We ran GGA-PBEsol on Ti2TaNbW4 (space group P2/m, No. 10) and found that its shortest distance from Ti to its first shell of neighbours is 2.742 Å and its longest distance from Ti to its first shell of neighbours is 2.770 Å.

When GdScTe2 (space group R-3m) (+0.8% uniaxial strain along [1-100]) is calculated with GGA-PBEsol, the volume is 26.8 Å³ per atom.

We ran GGA-PBEsol on PbTiO2Te (space group P4mm, No. 99) (remark: doubtful) and found that its mean electronic relative permittivity is 12.65 and its long-wavelength refractive index (mean over directions) is 3.557.

When a 2D sheet of W2S3Se (ε_biax = +1% in plane) is calculated with HSE (remark: doubtful), the electron affinity is 4.07 eV.

When AlSb (-1.6% uniaxial deformation along [110]) is calculated with GGA-PBEsol, the lowest optical phonon at the zone centre (negative if imaginary) is 311.7 cm⁻¹ and the mean electronic relative permittivity is 11.80. When unstrained AlSb (F-43m) is measured, the electronic permittivity is 10.24 (300 K).

We ran PBE0 on MgLi2SiS4 (space group Pmn2_1, No. 31) and found that its calculated smallest direct gap is 5.234 eV.

When NiAg (space group Cmmm, No. 65) is calculated with GGA-PBE (remark: doubtful), the density of states within about 0.2 eV of the Fermi level is 0.997 states/eV per atom and the spin polarisation near the Fermi level is -52.02 %.

When BaTi2HfO6 (space group R32, No. 155) is calculated with GGA-PBE, the formation energy is -2.83 eV per atom.

We ran GGA-PBEsol on willemite-II Si3N4 (space group I-43d, No. 220) (under 16 GPa) (remark: without LO-TO splitting) and found that its highest zone-center phonon is 986 cm⁻¹. Experimentally, Si3N4 (P63/m) at ambient pressure has a highest zone-centre phonon of 1047 cm⁻¹ (Raman).

When FeNi2O3 (space group P-3m1, No. 164) (ε_biax = +0.8% in the (10-10) plane) is calculated with vdW-DF-C09 (remark: not the ground state), the volume is 9.1 Å³ per atom.

We ran r²SCAN on LaNbO4 (space group Cmmm, No. 65) (using the YNbO4 cell parameters) and found that its hole mass (harmonic mean over directions) is 1.183 m_e.

We ran GGA-PBE on BaMnSb2 (space group I4/mmm) (+1.5% uniaxial strain along [110]) and found that its volume is 31.0 Å³ per atom. As measured, unstrained BaMnSb2 (I4/mmm) has a volume of 31.22 Å³/atom (diffraction).

When PbFe2SnO6 (space group P4/mmm, No. 123) is calculated with GGA-PBEsol, the density is 8.069 g/cm³, the mean distance to the nearest neighbour is 2.055 Å, the lattice constant a is 5.368 Å, the lattice constant c is 3.811 Å and the mean distance from the Fe site to its 6 nearest neighbours is 1.901 Å.

When Ti3VO8 (space group Cm, No. 8) ((001) in-plane biaxial strain of -1.5%, no out-of-plane cell relaxation) is calculated with GGA-PBE, the mean distance to the nearest neighbour is 1.832 Å, the shortest distance from V to its first shell of neighbours is 1.666 Å and the longest distance from V to its first shell of neighbours is 1.666 Å.

We ran GGA-PBEsol on Y2Al3N5 (space group R-3m, No. 166) and found that its density is 5.103 g/cm³, its mean distance to the nearest neighbour is 2.165 Å, its lattice constant a is 3.130 Å, its lattice constant c is 37.84 Å and its mean distance from the Al site to its 6 nearest neighbours is 2.130 Å.

We ran GGA-PBEsol on Na2ZnHfO4 (space group C2/m, No. 12) (+3.6% [010]/[100] shear strain) and found that its calculated smallest direct gap is 3.236 eV.

We ran PET-OMat-S (machine-learned potential) on Ta2CoNiSi2 (space group R3m, No. 160) (+1.12% [11-20]/[1-100] shear strain) and found that its energy relative to the unstrained cell is 0.582 meV/atom and its shear stress is 1.074 GPa.

We ran GGA-PBEsol on ScLaSi2O7 (space group C2, No. 5) (remark: doubtful) and found that its hole mass (harmonic mean over directions) is 1.970 m_e.

We ran PET-MAD-S 1.6 (machine-learned potential) on PtHg2 (space group P4/mmm, No. 123) (uniaxially strained by +3% along [110], zero transverse strain) and found that its energy relative to the unstrained cell is 6.550 meV/atom and its uniaxial stress, positive in tension is 3.041 GPa.

We ran PBE+U on Na2PtCrF7 (space group Cc, No. 9) and found that its magnetic moment is 0.46 μB per atom.

We ran GGA-PBE on Au and found that its elastic constant C44 is 27.94 GPa, its Poisson's ratio (Hill average) is 0.433, its longitudinal speed of sound in a polycrystal is 3.024 km/s, its transverse speed of sound in a polycrystal is 1.039 km/s and its elastic Debye temperature is 133.8 K. In experiments on it, the C44 is 42.4 GPa (cubic, single crystal, 298 K, adiabatic), the Poisson's ratio is 0.44 (polycrystal, 295 K), the longitudinal speed of sound is 3240 m/s (293 K, hard-drawn), the transverse speed of sound is 1200 m/s, or 1.2 km/s (293 K, hard-drawn) and the Debye temperature is 165 K (compiled low-temperature limit).

When Ag2Te (space group I4/mmm) is calculated with GGA-PBE (remark: doubtful: it includes the strain energy of another functional's geometry), the formation energy is 0.00 eV per atom. When Ag2Te (orthorhombic) is measured, the formation enthalpy is -36 kJ/mol (298 K).

We ran PET-MAD-S 1.6+D3(BJ) (machine-learned potential) on CsRbMg2Cl6 (space group P-6m2, No. 187) and found that its volume is 26.8 Å³ per atom.

We ran WC on HfW3C2 (space group P63/mmc) and found that its volume is 13.2 Å³ per atom.

We ran GGA-PBE on PrV4P12 (space group Immm, No. 71) and found that its formation energy is -0.36 eV per atom.

We ran LDA on Mo4Se5Te3 (space group P3m1, No. 156) (ε_biax = +3.6% in the (0001) plane) and found that its calculated band gap is 0.00 eV.

When MgNb2O6 (space group P-421m) (+2.25% uniaxial strain along [110]) is calculated with GGA-PBE, the lattice constant a is 4.816 Å, the lattice constant c is 9.300 Å, the density is 4.713 g/cm³, the mean distance to the nearest neighbour is 1.941 Å, the shortest distance from O to its first shell of neighbours is 1.835 Å and the longest distance from O to its first shell of neighbours is 2.247 Å. Measurements on unstrained MgNb2O6 (magnocolumbite, Pbcn) find a density of 4.99 g/cm³.

We ran GGA-PBEsol on InGa2As3 (space group I-4m2) (+2.4% biaxial strain in the (001) plane) and found that its lowest optical phonon at the zone centre (negative if imaginary) is 56.48 cm⁻¹.

We ran rev-vdW-DF2 on Ge2Sb2O5 (space group P-3m1) and found that its density of states within about 0.2 eV of the Fermi level is 0.095 states/eV per atom.

We ran PET-OMat-S (machine-learned potential) on YCoAgB2 (space group I-4m2, No. 119) and found that its shear modulus (Hill average) is 74.94 GPa, its Young's modulus (Hill average) is 192.9 GPa, its elastic constant C11 is 205.7 GPa, its elastic constant C12 is 133.0 GPa, its elastic constant C13 is 104.2 GPa and its elastic constant C33 is 266.0 GPa.

When A-Gd2O3 (-1.5% uniaxial deformation along [1-100]) is calculated with r²SCAN, the largest spin moment on one atom is 6.835 μB, the energy relative to the unstrained cell is 0.998 meV/atom and the uniaxial stress, positive in tension is -1.537 GPa.

When orthorhombic perovskite BaTiO3 (ε_biax = -1% in the (100) plane) is calculated with GGA-PBEsol, the lattice constant a is 3.987 Å, the lattice constant b is 5.627 Å, the lattice constant c is 5.650 Å, the density is 6.109 g/cm³, the mean distance to the nearest neighbour is 2.079 Å and the shortest distance from O to its first shell of neighbours is 1.879 Å. Experimentally, BaTiO3 (Amm2) has a = 3.99, b = 5.669, c = 5.682 Å (diffraction, on the paper's own axes). Experimentally, unstrained BaTiO3 (P4mm) has a density of 5.9 g/cm³ (single crystal, given as specific gravity).